Simulation summary

1. Ta4HfC3N (space group Cm): vdW-DF-cx (remark: doubtful: it includes the strain energy of another functional's geometry) E_mix (ref. HfTa4N4 and HfTa4C4, both I4/m) 0.154 meV per atom
2. Al2NiRh3 (space group P4/mmm): DFT-r2SCAN length of lattice vector a 2.970 Å, cell parameter along the c axis 8.842 Å, crystallographic density Dx 8.971 g/cc, average nearest-neighbor distance 2.554 Å, average nearest-neighbor distance around Ni (CN = 14) 2.727 Å
3. ScZr4N4 (space group I4/m), (001) surface, 6.8 Å film: r2SCAN+SOC electronic DOS in a window of about ±0.2 eV centered on the Fermi energy 0.407 states/eV per atom
4. ordered Ta1.75Nb0.25N (space group P3m1), point defect B_N (site 4 of 4), on 1 of 16 sublattice sites: DFT-HSE06 electronic DOS in a window of about ±0.4 eV centered on the Fermi energy 0.337 states/eV per atom
5. Ti2CN (space group P3m1), neutral point defect v_N (site 3 of 3), 48-atom supercell: DFT-PBEsol electronic DOS in a window of about ±0.4 eV centered on the Fermi energy 0.297 states/eV per atom
6. GaHg2CuSe4 (space group I-42m), neutral point defect Cu_Ga, 32-atom supercell: DFT-r2SCAN average nearest-neighbor outward relaxation at the defect site -0.041 Å, maximum change in position of a host atom 0.087 Å
7. Bi2OS2 (space group P4/nmm): optB88-vdW calculated maximum bandgap in the neighbourhood of the Fermi energy 0.971 eV, calculated energy gap between occupied and unoccupied states 0.971 eV [observed: band gap 0.99 eV (tetragonal layered, CeOBiS2 type, powder, diffuse reflectance)]
8. Sn2GaFe4Ge (space group I4mm): BEEF-vdW electronic DOS in a window of about ±0.4 eV centered on the Fermi energy 0.774 states/eV per atom